Calculated properties

At the DFT (LDA) level, B2 PdAl (space group Pm-3m) (+1.2% biaxial strain in the (001) plane) shows a calculated E_gap of 0.00 eV.
At the DFT (LDA) level, Ag2SnSTe2 (space group #36) shows a calculated E_gap of 0.00 eV.
According to DSH, cadmium gallate (CdGa2O4) (space group #227) (lattice parameters set to CdIn2O4 values) has a calculated min. direct gap of 2.973 eV.
At the DFT-r2SCAN level, FePt3B2 (space group Fmm2) shows a DOS near EF (about ±0.2 eV) of 0.507 states/eV per atom, a spin polarisation near the Fermi level of -35.85 % and a largest atomic spin magnetic moment of 3.021 μB.
According to DFT-PBEsol, InAu2AsTe4 (space group P1) (remark: doubtful: the gap is so narrow that the bands may be inverted) has an electron band mass of 0.23 m0.
According to DFT-r2SCAN, KNaSbH (space group P3m1) has a mean clamped-ion dielectric constant of 5.082 and a long-wavelength refractive index n∞ averaged over polarisation directions of 2.254.
According to DFT-r2SCAN, TaNi5 (space group #216) has a calculated E_gap of 0.00 eV.
At the DFT-PBEsol level, Cu3Ag (space group #139) shows a calculated E_gap of 0.00 eV.
At the DFT-HSE06 level, InGa3P2Sb2 (space group #115) (-1% equibiaxial strain in (001)) shows a calculated min. direct gap of 0.766 eV, a ΔE vs. the undeformed cell of 1.721 meV/atom and an avg. in-plane stress (+ = tension) of -1.081 GPa.
According to r²SCAN+D3(BJ)-ATM, K2CdSiO4 (space group #82) has a hole effective mass mh* harmonically averaged over directions of 4.159 m0.
According to rev-vdW-DF2, Sr3STe2 (space group #139) has a hole effective mass mh* harmonically averaged over directions of 0.352 m0.
At the DFT-PBEsol level, KHF2 (space group R-3m) (remark: doubtful: two programs disagree under PBEsol; without LO-TO splitting) shows an ω_max(Γ) of 1580 cm-1. When KHF2 (I4/mcm) is measured, the highest zone-centre phonon is 1450 cm⁻¹ (infrared absorption between 90 and 293 K).
According to DFT-HSE06, Ti3Te (space group #223) has a calculated E_gap of 0.00 eV.
According to DFT-r2SCAN, MoAlGe (space group #153) has a DOS near EF (about ±0.2 eV) of 0.569 states/eV per atom.
According to DFT-r2SCAN, 4H-zinc sulfide has a lowest optical phonon frequency at Γ (imaginary shown as negative) of 57.01 cm-1, a Tr(κL)/3 at 300 K of 30.66 W/(m·K), a lattice thermal conductivity κ⊥ (normal to c) at 300 K of 31.35 W/(m·K), a κL along the c axis at 300 K of 29.29 W/(m·K) and an isotopically pure lattice thermal conductivity κ_pure at 300 K, averaged over x, y and z of 33.53 W/(m·K). In the lab, ZnS (cubic, F-43m) shows a thermal conductivity of 0.27 W/(cm K) (300 K) and a thermal conductivity of 26.6 W/(m K) (single crystal, 298 K). In the lab, ZnS (wurtzite, P63mc) shows a thermal conductivity of 27 W/(m K) (in the basal plane).
According to SCAN+rVV10, Mn2InGe (space group #123) (remark: doubtful: it relaxed to a cell whose proportions differ from the given one's by over 8%) has a DOS near EF (about ±0.2 eV) of 0.634 states/eV per atom, a mean magnitude of the group velocity on the Fermi surface of 4.290 10⁵ m/s, a spin polarisation near the Fermi level of -38.87 % and a largest atomic spin magnetic moment of 3.476 μB.